First-principles data

Calculations on a neutral Fe vacancy in FeGa3 in P42/mnm (32-atom cell, Ga-rich) with revPBE (remark: doubtful: it includes the strain energy of another functional's geometry) yield a defect formation enthalpy ΔHf of 1.02 eV.
Calculations on an ordered Hf0.5Zr0.5O2(010) slab in No. 7 (5.0 Å film) with HSE06@PBE yield an electron affinity (EA) of 3.20 eV.
With DFT-PBEsol, we obtain for In3GaO6 in R3 a maximum zone-centre vibrational frequency of the computational cell of 607.9 1/cm and an energy of mixing ΔE_mix (reference states: Ga2O3 and In2O3, both in space group R-3c) of 19.14 meV/atom.
With DFT-PBEsol, we obtain for CoNiSi4 in No. 123 a near-Fermi-level density of states (DOS, window half-width ≈ 0.4 eV) of 0.189 states/eV per atom.
With PBE+D3(BJ), we obtain for arsenic on the sulfur site (next to 3 Ta) in TaMoS2Se2 in No. 156 (1 in 8) a lattice parameter along the a axis of 3.291 Å, a unit-cell edge length c of 12.39 Å, a ⟨dNN⟩ (dopant site, 3-fold coordination) of 2.573 Å and a relative variation of the volume per atom of 0.393 %.
Calculations on a (010) slab of TaMo (about 9 Å thick ({110} on the underlying cubic axes), with W for the outermost Ta) with DFT-PBE yield a workfunction of 4.59 eV.
Calculations on La2YSe3 in No. 71 with WC (remark: doubtful: it includes the strain energy of another functional's geometry) yield an energy of mixing ΔE_mix (reference states: LaSe and YSe, both in space group Fm-3m) of 10.07 meV/atom.
With DFT-r2SCAN, we obtain for a neutral yttrium-on-scandium antisite in ordered YSc0.5In0.5N2 in No. 119 (32-atom cell) an average outward breathing displacement of the defect's nearest neighbours of 0.061 Å and a maximum host-atom displacement of 0.086 Å.
Calculations on ordered MgSe0.5S0.5 in No. 8 with PET-MAD-S 1.6 (machine-learned potential) yield a Debye temperature from elastic wave velocities of 299.7 K.
With DFT-PBEsol, we obtain for a Zr5C2N3(100) slab in No. 12 (14.6 Å film) an E_surf of 2.07 J m-2.
Calculations on Ti2SnO6 in No. 21 with DFT-HSE06 yield a calculated energy gap of 5.18 eV.
Calculations on YSc2In2N5 in C2/m with SevenNet-0 (machine-learned potential) yield a V/N of 12.8 Å³ per atom.
Calculations on Ga4Al2SbP2N3 in Pm with DFT-HSE06 yield a calculated energy gap of 0.00 eV.
Measurements on CdZn3O4 (alloy, P63mc) find a band gap of 2.46 eV (film, near-band-edge luminescence). With HSE06@PBE, we obtain for a neutral O vacancy (site 2 of 4) in CdZn3O4 in P3m1 (32-atom cell) a calculated maximum bandgap in the neighbourhood of the Fermi energy of 0.954 eV and a calculated ε(lowest unoccupied) − ε(highest occupied) of 0.954 eV.
Calculations on ordered PtS0.4Se1.6 in No. 1 with rVV10 yield a lattice parameter along the a axis of 3.784 Å, a lattice parameter b of 5.148 Å and a unit-cell edge length c of 16.49 Å.
With DFT-PBEsol, we obtain for a two-dimensional (2D) nanosheet of TaWTe3S (remark: doubtful) a workfunction of 5.02 eV.
With DFT-PBE, we obtain for gallium on the silicon site (site 3 of 4) in ordered Sn0.125Si0.875 in No. 115 (1 in 28) a lattice parameter along the a axis of 3.958 Å, a unit-cell edge length c of 11.34 Å, a ⟨dNN⟩ (dopant site, 4-fold coordination) of 2.420 Å and a relative variation of the volume per atom of 0.472 %.
With DFT-r2SCAN, we obtain for an AgCuAl2(110) slab in No. 99 (4.0 Å film) a workfunction of 4.28 eV.
With DFT-PBE, we obtain for an YSc(11-20) slab in No. 187 (13.8 Å film) a workfunction of 2.22 eV.
Calculations on an O3-type NaCrS2(11-20) slab (3.5 Å film) with DFT-PBEsol yield a net spin moment of 0.75 μB/atom.
Calculations on the (11-20) surface of Cd2ZnS3 in P3m1 (8.1 Å film) with HSE06+D3(BJ) yield an electron affinity (EA) of 3.81 eV.
Calculations on MoReS4 in No. 12 with PBE+D3(BJ) yield a near-Fermi-level density of states (DOS, window half-width ≈ 0.4 eV) of 0.410 states/eV per atom.
With PET-OMat-S (machine-learned potential), we obtain for a neutral interstitial carbon atom in Fe in No. 139 (32-atom cell, from the pure elements) (remark: doubtful) a defect formation enthalpy ΔHf of 0.56 eV.
With DFT-r2SCAN, we obtain for a (001) film of CrB (about 7 Å thick) (remark: doubtful) a workfunction of 4.56 eV.
With DFT-r2SCAN, we obtain for ordered BaZn0.5Cd0.5OSe in No. 6 a V/N of 23.6 Å³ per atom.
With DFT (LDA), we obtain for a CuPt-ordered In0.5Ga0.5Sb(11-20) slab in No. 160 (4.5 Å film) an electron affinity (EA) of 3.98 eV.
With DFT (LDA), we obtain for a (111) film of Ta (about 10 Å thick) a workfunction of 3.60 eV.
With DFT-PBE, we obtain for a MnCo3(110) slab in No. 47 (4.0 Å film) (remark: doubtful: the cells may differ in a second way, such as a distortion that only some of them made, so their differences needn't come from the stated change) an average nearest-neighbor distance of 2.381 Å, a z_max − z_min of the slab's atomic positions of 3.214 Å and a minimum distance between any two atoms of 2.331 Å.
Calculations on a CuAl3(111) slab in No. 221 (9.0 Å film) with DFT-PBEsol yield a near-Fermi-level density of states (DOS, window half-width ≈ 0.2 eV) of 0.376 states/eV per atom.
Calculations on PdNiTe4 in No. 12 with vdW-DF-cx yield a near-Fermi-level density of states (DOS, window half-width ≈ 0.2 eV) of 0.509 states/eV per atom.
In experiments on undoped InN (zincblende, F-43m), the band gap is 0.61 eV (direct). Calculations on magnesium on the indium site in zincblende InN (1 in 16) with LAK yield a calculated maximum bandgap in the neighbourhood of the Fermi energy of 0.324 eV and a calculated ε(lowest unoccupied) − ε(highest occupied) of 0.000 eV.
Calculations on a two-dimensional (2D) nanosheet of ordered InSe0.5S0.5 in No. 8 (2 layers) with r2SCAN+D3(BJ)-ATM (remark: doubtful) yield an electron affinity (EA) of 4.61 eV.